How well do first-principles methods describe Ti2Ni2In (P42/mnm)?

### Lattice constant a
| source | value | notes |
|---|---|---|
| PBEsol | 6.843 Å | calculated |
| PBE | 6.932 Å | calculated |
| measured | 6.943 Å | powder, X-ray diffraction |

### Lattice constant c
| source | value | notes |
|---|---|---|
| PBEsol | 6.175 Å | calculated |
| PBE | 6.245 Å | calculated |
| measured | 6.232 Å | powder, X-ray diffraction |